formula, symmetry, system, experimental value, method, remark, result
eta-trimanganese dinitride, -, -, "ordered moment = 3.4 μB (for Mn, 11 K, neutron powder diffraction)", PBEsol, -, density of states within about 0.4 eV of the Fermi level 0.647 states/eV per atom; largest spin moment on one atom 2.435 μB
elemental sulfur, P3221, "substitutional cadmium impurity (site 1 of 2), Cd doping level: 5.56%", "undoped S (native sulfur, Fddd): band gap = 2.6 eV (approximate)", LMBJ, -, theoretical widest gap near the Fermi level 1.410 eV; theoretical gap between filled and empty levels 1.410 eV
Sc15SnO24, C2, -, -, HSE06, -, lattice constant a 13.94 Å; lattice constant b 9.873 Å; lattice constant c 9.866 Å
Na2TaNbO6, R3, -, -, r²SCAN, -, static dielectric constant 56.8
Na2LaSbTeS3, Pm, -, -, r²SCAN+D3(BJ)-ATM, doubtful, mean electron effective mass 0.32 m_e
Ca2ScO3, Immm, "(001) surface, 14.8 Å film", -, r²SCAN, -, work function 3.43 eV
Sn6AsTe3S2, C2/m, -, -, PBEsol, -, elastic Debye temperature 217.4 K
strontium tin oxide, R-3c, "(11-20) slab, 5.8 Å thick", -, r²SCAN, -, electron affinity 3.44 eV
Heusler FeCo2Ge, Fm-3m, "Mg substituting for Co, 12.5% Mg", -, PBEsol+DMFT, -, largest lasting moment of a d shell in the paramagnet 2.436 μB; largest instantaneous moment of a d shell 2.646 μB
Y2IrNi3As4, P-4m2, "Si substituting for As (site 1 of 3), 1 in 16", -, PBEsol, -, density of states within about 0.4 eV of the Fermi level 0.494 states/eV per atom
Mn2Rh3Ge, P-3m1, "(11-20) slab, 4.2 Å thick", -, PBEsol+DMFT, -, largest lasting moment of a d shell in the paramagnet 4.005 μB; largest instantaneous moment of a d shell 4.099 μB
KSrSb, P63/mmc, -, -, PBEsol, without LO-TO splitting, highest zone-center phonon frequency 146 cm-1
Pt3Ag2, -, "(0001) surface slab, ca. 12 Å thick, outermost platinum exchanged for nickel", -, rev-vdW-DF2, -, net magnetic moment 0.21 μB/atom
TiMoS2Se2, P3m1, "bromine dopant on a sulfur site (next to 3 Ti), site fraction 1/8", -, LDA, -, density of states within about 0.4 eV of the Fermi level 0.336 states/eV per atom
MgSc14Hf, P4/mmm, "neutral native scandium interstitial, cell size N_atoms = 32", -, r²SCAN, -, largest shift of a host atom 0.982 Å
Ru2Co5, R-3m, -, -, PBEsol, -, formation energy 0.14 eV/atom
K2HfTeO6, Fm-3m, "neutral Hf vacancy, 40-atom cell", -, r²SCAN, -, mean outward shift of the defect site's first shell of neighbours 0.074 Å; largest shift of a host atom 0.131 Å
ZrNiGe, Pnma, -, -, r²SCAN, -, formation energy -0.83 eV/atom
wurtzite AlAs, P63mc, "(11-20) surface, 10.0 Å film", AlAs (F-43m): ionisation energy = 6 eV, HSE06@PBE, -, ionization energy 5.85 eV
TaMoFe4, F-43m, "manganese dopant on a molybdenum site, site fraction 1/4", -, PBEsol, -, density of states within about 0.4 eV of the Fermi level 1.390 states/eV per atom; spin polarisation near the Fermi level 1.23 %; net spin moment of the cell 19.8 μB; largest spin moment on one atom 2.776 μB
Fe9Al2Ga, P-3m1, -, -, SevenNet-l3i5 (machine-learned potential), -, shear modulus (Hill average) 62.31 GPa; Young's modulus (Hill average) 168.4 GPa; highest zone-centre vibration of the computed cell 338.0 cm⁻¹; energy of mixing from Fe3Ga and Fe3Al in the Pm-3m structure -4.883 meV/atom; Poisson's ratio (Hill average) 0.352; longitudinal speed of sound in a polycrystal 6.179 km/s
Ru3Co3Ni2, Pmm2, -, -, HSE06, -, net magnetic moment 0.96 μB/atom
Nb4ZnSnC2, P-6m2, "neutral tin-on-niobium antisite defect (site 1 of 2), 32-atom supercell, elemental reference states", -, HSE06, doubtful: it includes the strain energy of another functional's geometry, formation energy 4.88 eV
Mg3HgZn4Te8, P3m1, "copper dopant on a zinc site (site 1 of 4), site fraction 1/12", -, r²SCAN+D3(BJ)-ATM, "doubtful: the moment doesn't fit the electron count, so bands are partly filled on this k-mesh", net spin moment of the cell 0.549 μB; largest spin moment on one atom 0.097 μB